Calculated properties

Calculations on Mg3SSeTe (P3m1) with HSE06@PBE yield a theoretical E_g (direct) of 2.169 eV.
With HSE06@PBE, we obtain for rutile SnO₂ (P4₂/mnm) a theoretical E_g (direct) of 2.726 eV. In the lab, SnO2 (P42/mnm) shows a band gap of 3.5 eV (rutile).
Calculations on SnGeSi2O8 (Imm2) (+1% uniaxial strain along [010]) with HSE06@PBE yield a theoretical E_g (direct) of 4.609 eV.
With HSE06@PBE, we obtain for a 2D sheet of MoS₂ a theoretical E_g (direct) of 2.155 eV.
With GW (G₀W₀@PBE), we obtain for TaNbO₅ (Pm) a theoretical E_g (direct) of 3.699 eV.
Calculations on HfWO₅ (Pmm2) with HSE06@PBE yield a theoretical E_g (direct) of 1.331 eV.
With PW91, we obtain for MgCdPb2O4 (Pm) a theoretical E_g (direct) of 2.105 eV.
Calculations on InAl₂As₃ (Imm2) (same cell size and shape as InAl₂P₃) with PBEsol+SOC yield a theoretical E_g (direct) of 1.249 eV.
Calculations on ordered In₀.₅Al₀.₅Sb (P4̄m2) (applied [001]–[110] shear of +3%) with HSE06@PBE yield a theoretical E_g (direct) of 1.254 eV.
Calculations on a 2D sheet of Hf₂Sn₂S₃Se₅ with r2SCAN yield a theoretical E_g (direct) of 1.562 eV.
With PBEsol, we obtain for SnGeSc₂Sb₂S₈ (C222) a theoretical E_g (direct) of 0.233 eV.
Calculations on Y₃Sc₂AlN₆ (Cm) (+1.6% biaxial strain parallel to (100)) with PBEsol yield a theoretical E_g (direct) of 0.467 eV.
With GW (G₀W₀@PBE), we obtain for lonsdaleite (C) (P63/mmc) a theoretical E_g (direct) of 6.640 eV. In experiments on C (diamond, Fd-3m), the smallest direct gap is 7.3 eV (298 K).
Calculations on CaCl₂ (Fm3̄m) (applied [110]–[001] shear of +3.38%) with RPBE yield a theoretical E_g (direct) of 5.048 eV. Experiment gives unstrained CaCl2 (Pnnm) a band gap of 10.5 eV (single crystal, XPS and quantum yield).
With HSE06, we obtain for Ge₂Si (Imm2) a theoretical E_g (direct) of 1.748 eV.
With PBEsol, we obtain for TiSi2C3 (P3m1) (-2.25% biaxial strain in the (0001) plane, other dimensions held) a theoretical E_g (direct) of 1.061 eV.
Calculations on CdB₂I₈ (P3̄m1) with HSE06@PBE yield a theoretical E_g (direct) of 1.314 eV.
With HSE06@PBE, we obtain for WSSe (P-3m1) (+3% biaxial strain in the (0001) plane) a theoretical E_g (direct) of 1.818 eV. As measured, WSSe (alloy, P63/mmc) has an optical gap of 1.77 eV (1 layer, micro-photoluminescence peak).
Calculations on PbSi4C7 (P-6) (+1.5% uniaxial strain along [1-100], other dimensions held) with PBE+D3(BJ) yield a theoretical E_g (direct) of 0.187 eV.
With GLLB-SC, we obtain for Al2Ga6Te3Se3S2 (Pm) (at 3 GPa) a theoretical E_g (direct) of 1.385 eV.
Calculations on a 2D sheet of SnCdSe₂ with HSE06 yield a theoretical E_g (direct) of 1.569 eV.
Calculations on CdZn₃SeTe₃ (P3m1) (at 3 GPa) with HSE06@PBE yield a theoretical E_g (direct) of 1.066 eV.
Calculations on CuAu-ordered Ga₀.₅Al₀.₅As (ε_[001] = +1%, uniaxial) with HSE06@PBE yield a theoretical E_g (direct) of 1.951 eV.
With HSE06@PBE, we obtain for AlPO₄ (I4̄) (ε_[110] = +1.2%, uniaxial) a theoretical E_g (direct) of 7.520 eV.
Calculations on a 2D sheet of ordered GeAs₀.₅P₀.₅ (both in-plane lattice constants changed by +4.5%) with PBE yield a theoretical E_g (direct) of 1.062 eV.
With HSEsol, we obtain for Cd₃Mg₃S₅Se (Pmm2) a theoretical E_g (direct) of 1.917 eV.
With HSE06@PBE, we obtain for LiCSe₂ (P2₁/c) a theoretical E_g (direct) of 1.609 eV.
With r2SCAN+D3(BJ), we obtain for In₄Ga₃AlN₈ (Pm) (applied [001]–[010] shear of +4.5%) a theoretical E_g (direct) of 0.711 eV.
Calculations on beta-CuCl (-3% biaxial strain parallel to (0001)) with GFN1-xTB (tight binding) yield a theoretical E_g (direct) of 1.725 eV. As measured, unstrained CuCl (F-43m) has a band gap of 3.4 eV (0 K).
Calculations on Ca3ZrSn2O9 (Cmmm) (on the lattice of Pb3ZrSn2O9) with r2SCAN yield a theoretical E_g (direct) of 3.411 eV.
Calculations on greenockite (CdS) with HSE06 yield a theoretical E_g (direct) of 1.958 eV. Experiment gives it a band gap of 2.4 eV (greenockite).
Calculations on ordered In₀.₅Ga₀.₅S (R3m) with PBEsol+D3(BJ) yield a theoretical E_g (direct) of 0.985 eV.